{"compound": "Sc3Zr2Bi3", "space_group": "P6_3/mcm", "method": "r2SCAN+rVV10", "cell volume per atom [A^3/atom]": 24}
{"compound": "Si2H2S3", "space_group": "Pnma", "method": "HSE06+D3", "cell volume per atom [A^3/atom]": 18}
{"compound": "MgFe6Sn6", "space_group": "Immm", "method": "r2SCAN", "cell volume per atom [A^3/atom]": 17}
{"compound": "L21 LaCu2In", "experiment": "volume = 20.04 Å³/atom (diffraction)", "method": "r2SCAN", "cell volume per atom [A^3/atom]": 20}
{"compound": "CuGePS", "space_group": "Pca2_1", "method": "r2SCAN", "cell volume per atom [A^3/atom]": 19}
{"compound": "stibioclaudetite (SbAsO3)", "space_group": "P2_1/c", "experiment": "volume = 16.22 Å³/atom (diffraction)", "method": "HSE06+D3", "cell volume per atom [A^3/atom]": 16}
{"compound": "NaLaGd6Zr2N10", "space_group": "P-6m2", "method": "r2SCAN", "cell volume per atom [A^3/atom]": 15}
{"compound": "Mo6Co5Si2", "space_group": "C2/m", "method": "r2SCAN", "cell volume per atom [A^3/atom]": 13}
{"compound": "Y2ScNi", "space_group": "Pnma", "method": "revTPSS", "cell volume per atom [A^3/atom]": 24}
{"compound": "Sc3CrO6", "space_group": "R-3", "method": "r2SCANh", "cell volume per atom [A^3/atom]": 11}
{"compound": "Ti8Pt8Si7Sb", "space_group": "F-43m", "method": "PBEsol", "cell volume per atom [A^3/atom]": 17}
{"compound": "TiSn3", "space_group": "P4_2/mnm", "method": "PBEsol", "cell volume per atom [A^3/atom]": 24}
{"compound": "Tl4ZrTe4", "space_group": "R-3", "method": "r2SCAN+rVV10", "cell volume per atom [A^3/atom]": 33}
{"compound": "Sc14Sn4B18N3", "space_group": "P-3m1", "method": "PBEsol", "cell volume per atom [A^3/atom]": 12}
{"compound": "RbPt3In5Ga", "space_group": "P3m1", "method": "r2SCAN+rVV10", "cell volume per atom [A^3/atom]": 24}
{"compound": "HfW8Al", "space_group": "C2/m", "method": "r2SCAN", "cell volume per atom [A^3/atom]": 16}
{"compound": "LaIrSi3", "space_group": "I4mm", "experiment": "volume = 18.04 Å³/atom (diffraction)", "method": "r2SCAN", "cell volume per atom [A^3/atom]": 18}
{"compound": "Mg2BeZn3P4", "space_group": "P-3m1", "method": "r2SCAN", "cell volume per atom [A^3/atom]": 17}
{"compound": "BaAuH", "space_group": "P4/nmm", "method": "r2SCAN", "cell volume per atom [A^3/atom]": 24}
{"compound": "Li17MnTiTa17O36", "space_group": "Cm", "method": "r2SCAN", "cell volume per atom [A^3/atom]": 10}
{"compound": "Au2CuAl", "space_group": "Fm-3m", "method": "PBEsol", "cell volume per atom [A^3/atom]": 15}
{"compound": "MnRhTe", "space_group": "F-43m", "method": "r2SCAN", "cell volume per atom [A^3/atom]": 19}
{"compound": "4Hb-TaSe2", "space_group": "P6_3/mmc", "experiment": "volume = 21.75 Å³/atom (diffraction)", "method": "r2SCAN+rVV10", "cell volume per atom [A^3/atom]": 22}
{"compound": "LaNb3O9", "space_group": "Pnma", "method": "r2SCAN", "cell volume per atom [A^3/atom]": 14}
{"compound": "CaO", "space_group": "P4/mmm", "experiment": "CaO (Fm-3m): volume = 13.95 Å³/atom (298 K, diffraction)", "method": "r2SCAN", "cell volume per atom [A^3/atom]": 15}
{"compound": "ZrOsB", "space_group": "Pmma", "method": "r2SCAN", "cell volume per atom [A^3/atom]": 13}
{"compound": "hexagonal CdTe", "space_group": "P6_3mc", "experiment": "CdTe (F-43m): volume = 34.01 Å³/atom (diffraction)", "method": "HSE06+D3", "cell volume per atom [A^3/atom]": 34}
{"compound": "Pb2ZnSeF4", "space_group": "Pmn21", "method": "r2SCAN", "cell volume per atom [A^3/atom]": 19}
{"compound": "PtTa2O7", "space_group": "C2/c", "method": "r2SCAN", "cell volume per atom [A^3/atom]": 12}
{"compound": "InAlN2", "space_group": "P3m1", "method": "r2SCAN+rVV10", "cell volume per atom [A^3/atom]": 13}
{"compound": "WO3", "space_group": "Pna2_1", "experiment": "WO3 (P21/c): volume = 13.24 Å³/atom (diffraction)", "method": "r2SCAN+U", "cell volume per atom [A^3/atom]": 15}
{"compound": "A15 Nb3Te", "method": "r2SCAN", "cell volume per atom [A^3/atom]": 18}